Simulation summary

| formula | symmetry | system | method | remark | IP [eV] | experiment |
|---|---|---|---|---|---|---|
| rocksalt sodium chloride (110) | - | 6.0 Å thick film | PBE+rVV10L | - | 6.09 | NaCl (Fm-3m): ionisation energy 8.54 eV (photoelectric threshold) |
| barium hydride (010) | Pnma | 10.3 Å thick film | DFT-r2SCAN | - | 3.96 | - |
| PbGeCSi (11-20) | P3m1 | 3.8 Å thick film | DFT-PBEsol | - | 4.76 | - |
| HfO2 | P42/nmc | (100) surface, 8.9 Å film | LAK | - | 5.39 | - |
| tungsten ditelluride | - | neutral Te(W) in a sheet, 36 atoms per supercell | DFT-PBE | - | 4.45 | - |
| Zn2STe (11-20) | R3m | 4.0 Å thick film | DFT-PBEsol | - | 5.73 | - |
| cuprite cuprous oxide (111) | - | 7.3 Å thick film | DFT-PBEsol | - | 4.89 | ionisation energy 5.62 eV (cuprite, simple cubic, (111) face, 300 K, photoemission with 6 eV laser light) |
| Na2S | Pnma | (001) surface, 16.6 Å film | DFT-PBE | - | 3.96 | - |
| matlockite-type SrFI | - | atomically thin sheet, 2L | DFT-HSE06 | - | 7.40 | - |
| reidite (zirconium silicate) | I41/a | (001) facet, 10.6 Å thick film | DFT-PBE | - | 7.39 | - |
| Cs2S3 | Cmc21 | (100) surface, 11.4 Å film | DFT-PBEsol | - | 4.28 | - |
| PtNa2H6 (110) | Fm-3m | 7.7 Å thick film | TPSS | - | 6.40 | - |
| gallium telluride | R3m | atomically thin sheet, 4L | r2SCAN+D3(BJ) | doubtful | 4.84 | GaTe (C2/m): ionisation energy 4.95 eV |
| yttrium niobate (001) | P2/c | 10.6 Å thick film | vdW-DF-cx | - | 7.29 | - |
| rocksalt barium sulfide (110) | - | 13.3 Å thick film | DFT (LDA) | - | 4.03 | BaS (cubic, Fm-3m): ionisation energy 4.9 eV (298 K, photoelectric threshold) |
| cesium hexafluoroantimonate (11-20) | R-3 | 12.2 Å thick film | HSE06@PBE | - | 11.31 | - |
| B3N2P (010) | Cm | 6.7 Å thick film | DFT-PBE | - | 5.67 | - |
| 3R-molybdenum diselenide | - | atomically thin sheet, 2L | DFT (LDA) | doubtful | 5.23 | - |
| zinc-blende SnC | F-43m | (110) surface, 8.9 Å film, hydrogen-capped | HSE06+D3(BJ) | - | 5.01 | - |
| zinc-blende BP | F-43m | (110) surface, 6.4 Å film | DFT (LDA) | - | 5.87 | - |
| tantalum pentoxide (010) | Pmmn | 13.1 Å thick film | DFT-PBE | - | 5.61 | - |
| iron antimonate | - | (110)-oriented slab, around 7 Å in thickness, indices relative to the ordered structure's axes | DFT-PBE | - | 6.15 | - |
| CdH2O2 | P-3m1 | atomically thin sheet, 2L | r2SCAN+rVV10 | - | 4.55 | - |
| chalcopyrite AgAlSe2 | I-42d | (110) surface, 6.3 Å film | HSE06@PBE | - | 6.50 | - |
| BiSb3Se2Te4 | Cm | sheet, 2 layers | DFT (LDA) | - | 5.08 | - |
| BiCuSCl2 (100) | Cmcm | 8.0 Å thick film | DFT-PBE | - | 5.32 | - |
| tantalum phosphide (110) | I41md | 8.3 Å thick film | LAK | - | 3.99 | - |
| NbAlAs2Br2 | Pm | atomically thin sheet, 2L | HSE06@PBE | doubtful | 5.50 | - |
| Si3H | - | neutral H vacancy in a sheet, 32-atom cell | HSE06@PBE | - | 4.98 | - |
| 2H-molybdenum ditelluride | - | atomically thin sheet, 2L | vdW-DF-cx | - | 4.93 | MoTe2 (P63/mmc): ionisation energy 4.9 eV ((0001) face, photoemission) |
| gallium(II) sulfide | P63mc | atomically thin sheet, 3L | r2SCAN+D3(BJ) | - | 6.06 | GaS (P63/mmc): ionisation energy 6.5 eV (ultraviolet photoemission in ultrahigh vacuum) |
| GeSi2N4 (010) | P21/m | 4.4 Å thick film | DFT-PBE | - | 5.92 | - |